DFT results

Formula & Space group & System & Method & Remark & Result & measured \\
\hline
Ga$_{2}$SSe$_{3}$Tl$_{2}$ & P3m1, trigonal & - & HSE06 & doubtful: the step to a band edge, which was taken from another method's bands, may not hold here & calculated E$_{g}$^dir 0.461 eV & - \\
α-MnTe & - & uniaxial strain ε = -1% along [1$\bar{1}$00] & PBE & - & volume per atom 23 Å3/atom & unstrained MnTe (P63/mmc): volume 25.20 Å³/atom (diffraction) \\
S$_{3}$TeTi$_{2}$ & P3m1, trigonal & -2% (0001) biaxial strain & PBE+D3(BJ) & - & unit-cell edge length a 3.296 angstrom; c-axis length 12.33 angstrom; crystallographic density D$_{x}$ 4.574 g/cm³; mean nearest-neighbour (NN) spacing 2.468 angstrom; distance from sulfur to the closest atom in its first coordination shell 2.360 angstrom; maximum first-shell bond length around sulfur 2.434 angstrom & - \\
CdPbSSe & R3m, rhombohedral & - & PET-OMAD-S (machine-learned potential) & without LO-TO splitting & highest-frequency Γ mode without LO–TO splitting 238 cm⁻¹ & - \\
Zn2SSe & P-4m2 & - & HSE06 & - & calculated band gap E$_{g}$ 2.8 eV & - \\
magnesium vanadium oxide (MgV$_{2}$O$_{4}$) & I4$_{1}$/amd, tetragonal & -0.5% (001) biaxial strain & PBEsol & - & unit-cell edge length a 5.818 angstrom; c-axis length 8.488 angstrom; crystallographic density D$_{x}$ 4.396 g/cm³; mean nearest-neighbour (NN) spacing 1.953 angstrom; distance from vanadium to the closest atom in its first coordination shell 1.992 angstrom; maximum first-shell bond length around vanadium 2.026 angstrom & unstrained MgV2O4 (magnesiocoulsonite, spinel, Fd-3m): density 4.31 g/cm³ (natural mineral) \\
PbS$_{3}$Se$_{3}$Zn$_{5}$ & Cm, monoclinic & - & r2SCAN & - & crystallographic density D$_{x}$ 5.154 g/cm³; mean nearest-neighbour (NN) spacing 2.396 angstrom; unit-cell edge length a 14.65 angstrom; b 3.977 angstrom; c-axis length 9.806 angstrom; β (conventional cell) 102.1 degrees & - \\
AsBi$_{2}$O$_{8}$V & I$\bar{4}$, tetragonal & +1.6% (110) biaxial strain & PBE & doubtful & harmonic average of the effective mass of holes over crystal directions 1.143 m_e & - \\
Ba2TiRuO6 & P4/mmm & - & SevenNet-l3i5 (machine-learned potential) & - & elastic stiffness constant C$_{44}$ 87.53 GPa; Poisson's ratio (Voigt–Reuss–Hill average) 0.276; polycrystalline longitudinal sound velocity 6.388 km/s; shear sound speed (polycrystalline) 3.553 km/s; Debye characteristic temperature from elastic data 497.9 K & - \\
SnSiC2 & P-4m2 & +2.4% biaxial strain in the (001) plane & PBE & - & volume per atom 14 Å3/atom & - \\
4H-CSi & - & P63mc (form 1) before relaxation & PBEsol & doubtful: it includes the strain energy of another functional's geometry & energy per atom referenced to the R3m structure -0.20 meV atom⁻¹ & - \\
hcp Al & P6$_{3}$/mmc, hexagonal & +1% (0001) biaxial strain & PBE & - & volume per atom 17 Å3/atom & unstrained Al (Fm-3m): volume 16.60 Å³/atom (diffraction) \\
BiF6NaRb2 & P4/mmm, #123 & - & HSE06@PBE & - & calculated E$_{g}$^dir 4.480 eV & - \\
tungsten phosphide (WP) & I4$_{1}$md, tetragonal & - & PBE & - & density of states within about 0.2 eV of the Fermi energy 0.549 states/eV per atom; mean carrier speed at the Fermi energy 4.648 10⁵ m/s & - \\
GePdPtSi & Pm, monoclinic & at a pressure of 7.5 GPa & PBEsol & - & unit-cell edge length a 5.616 angstrom; b 3.517 angstrom; c-axis length 5.981 angstrom; crystallographic density D$_{x}$ 11.31 g/cm³; mean nearest-neighbour (NN) spacing 2.441 angstrom; average Pd-site bond length (10 nearest neighbors) 2.655 angstrom & - \\
lithium copper sulfide (LiCuS) & F$\bar{4}$3m, cubic & - & r2SCAN+D3(BJ) & - & bulk modulus K 78 GPa & - \\